First-principles data

According to EAM (force field), Fe2Co2Ni3 (space group I4mm) (remark: without LO-TO splitting) has a highest-frequency Γ mode without LO–TO splitting of 304 cm^-1.
At the PBE level, InSc2YN4 (space group I4/mmm) (under uniaxial strain of -1.5% in the [110] direction) (remark: doubtful) shows an average ε∞ of 10.28 and a n_avg (long-wavelength limit, mean over directions) of 3.206.
According to LDA, VAlC2 (space group P3m1) ((0001) plane strained biaxially by -1%) has a density of states within about 0.2 eV of the Fermi energy of 0.264 states/eV per atom.
According to PBE, ordered Hf0.5Zr0.5O2 (space group Pmmn) (remark: doubtful) has a hole effective mass (harmonic mean over directions) of 1.262 mₑ.
At the PBEsol level, ZnRe (space group Pm-3m) shows a B0 of 247 GPa.
At the RPBE level, Ni2OTe (space group P3m1) (fixed Mn2OTe cell) shows a magnetic moment per atom of 0.4 μB per atom.
At the rev-vdW-DF2 level, Janus SnSSe shows an elastic stiffness coefficient c33 of 29.10 GPa and an elastic stiffness coefficient c44 of 10.75 GPa.
According to PBEsol, InGaZnO4 (indium gallium zinc oxide) (space group R3m) ((0001) plane strained biaxially by -2%) has a unit-cell parameter a of 3.248 angstrom, a cell parameter along the c axis of 26.24 angstrom, a volumetric mass density of 6.520 g/cc, a mean NN distance of 1.971 angstrom, a smallest first-neighbour distance of oxygen of 1.875 angstrom and a longest center-to-vertex distance in the O coordination polyhedron of 2.174 angstrom. When InGaZnO4 (R-3m) is measured, the density is 6.1 g/cm³ (single crystal, epitaxial film, X-ray reflectivity).
At the PBEsol level, La3Y3TaNbO14 (space group P1) (+0.8% biaxial strain in the (001) plane) shows a hole effective mass (harmonic mean over directions) of 1.948 mₑ, an E_strained − E_unstrained of 1.153 meV/atom and an average in-plane stress (tensile positive) of 1.850 GPa.
At the r²SCAN level, TiNb3O8 (space group Cmmm) (under uniaxial strain of -3% in the [010] direction) shows an atomic volume of 11 Å³/atom.
At the PBE level, GaTa (space group Cmmm) (-1.5% uniaxial strain along [010]) shows a longest center-to-vertex distance in the Ga coordination polyhedron of 3.028 angstrom and an average transverse strain of 0.552 %.
According to LDA, PbSn2Si (space group Pmm2) ((001)-plane biaxial strain: +1.5%, cell clamped out of plane) (remark: doubtful) has a density of states within about 0.2 eV of the Fermi energy of 0.065 states/eV per atom.
At the PET-OMAD-S (machine-learned potential) level, Zr3Nb2Al3 (space group P63/mcm) (remark: without LO-TO splitting) shows a highest-frequency Γ mode without LO–TO splitting of 324 cm^-1.
At the PBE+D3(BJ) level, SnBi2CaO6 (space group R-3) ((0001) plane strained biaxially by +1.5%) shows an atomic volume of 16 Å³/atom.
At the PBEsol level, V3Li3S5Se (space group Cm) ((001) plane strained biaxially by +0.75%) shows a longest center-to-vertex distance in the S coordination polyhedron of 2.661 angstrom and a strain perpendicular to the (001) plane of -0.657 %.
According to HSE06@PBE, a two-dimensional crystal of ordered HfS0.5Se1.5 (ε_biax = +3% in plane) has a calculated minimum direct band gap of 1.954 eV.
At the PBE level, InGa2Al5N8 (space group P-42m) (-1.5% biaxial strain in the (001) plane, other dimensions held) shows an electron band mass of 0.25 mₑ.
At the PBE level, AlBNAs (space group R3m) ((0001) plane strained biaxially by -0.75%) (remark: without LO-TO splitting) shows a highest-frequency Γ mode without LO–TO splitting of 843 cm^-1.
According to AM05, PbCd3Te4 (space group Amm2) has a ΔEf of -0.3 eV/atom.
At the r²SCAN level, SrMnAs2O7 (space group P-1) shows a highest spin moment of any atom of 4.580 μ_B.
At the PBE level, AuCuTe (space group Cmcm) shows an atomic volume of 24 Å³/atom.
At the SevenNet-0 (machine-learned potential) level, MgAl2ZrO6 (space group Imm2) shows a softest optical mode frequency at q = 0 (negative if unstable) of -93.47 cm^-1.
At the PBEsol level, Sr2AlNbO6 (strontium aluminum niobate) (space group P4/mmm) shows a volumetric mass density of 5.486 g/cc, a mean NN distance of 2.098 angstrom, a unit-cell parameter a of 5.473 angstrom, a cell parameter along the c axis of 3.952 angstrom and an average Al-site bond length (6 nearest neighbors) of 1.939 angstrom.
At the PBE level, K4Na4SiGe3As8 (space group C2) (-1.2% biaxial strain in the (001) plane) shows an atomic volume of 29 Å³/atom.
At the GFN1-xTB (tight binding) level, CSi7 (space group Amm2) ((100) plane strained biaxially by -1.2%) shows a density of states within about 0.2 eV of the Fermi energy of 0.154 states/eV per atom, an E_strained − E_unstrained of 3.580 meV/atom and an average in-plane stress (tensile positive) of -2.460 GPa.
At the PBE+D3 level, SnZnCSe (space group I2_12_12_1) (under uniaxial strain of -1.5% in the [010] direction) shows an atomic volume of 20 Å³/atom.
At the PBE level, Au3Mn3O8 (space group R32) shows a volumetric mass density of 8.046 g/cc, a mean NN distance of 1.961 angstrom, a unit-cell parameter a of 7.996 angstrom and an average Mn-site bond length (4 nearest neighbors) of 1.934 angstrom.
According to GW (G0W0@PBE), ZrSSe (space group P3m1) has a calculated VBM–CBM gap of 0.8 eV. Experiment gives ZrSSe (alloy, P-3m1) a band gap of 1.32 eV (optical absorption).
According to MACE-MPA-0 (machine-learned potential), ordered Zn0.5Cd0.5SnO3 (space group R3) (remark: without LO-TO splitting) has a highest-frequency Γ mode without LO–TO splitting of 585 cm^-1.
At the vdW-DF-C09 level, CdCl2-type nickel dichloride ((0001) plane strained biaxially by -3%) shows a hole effective mass (harmonic mean over directions) of 1.118 mₑ, a highest spin moment of any atom of 1.408 μ_B, an E_strained − E_unstrained of 14.17 meV/atom and an average in-plane stress (tensile positive) of -4.177 GPa. Measurements on unstrained NiCl2 (CdCl2 type, R-3m) find an ordered moment of 2.11 μB (for Ni).
According to LDA, RuTiO3 (space group R3c) (remark: doubtful: it includes the strain energy of another functional's geometry) has a ΔEf of -2.4 eV/atom.
At the r²SCAN level, layered perovskite Sr2MoO4 (space group I4/mmm) shows a density of states within about 0.2 eV of the Fermi energy of 0.330 states/eV per atom.